Simulation summary

| compound | space group | case | functional | volume [Å³ per atom] | experiment |
|---|---|---|---|---|---|
| Sn₂InPd₄Sb | No. 139 | - | PBEsol | 20 | - |
| Mg2SnCdSe4 | C2/m | - | r2SCAN | 23 | - |
| Zr2Ta3NbN2 | P4mm | +1.6% biaxial strain in the (001) plane | PET-OMat-S (machine-learned potential) | 16 | - |
| silica | No. 9 | - | non-SCC DFTB (tight binding) | 14 | volume 14.74 Å³/atom (diffraction) |
| Sc4Se3Te3 | R-3m | - | r2SCAN+D3(BJ) | 27 | - |
| Ga₄Zn₅Au | No. 166 | - | r2SCAN | 16 | - |
| Sn₂Cu₂Sr₃ | No. 71 | - | PET-MAD-S 1.6 (machine-learned potential) | 30 | - |
| Fe2Rh5Pd | I4/mmm | - | MACE-MPA-0 (machine-learned potential) | 14 | - |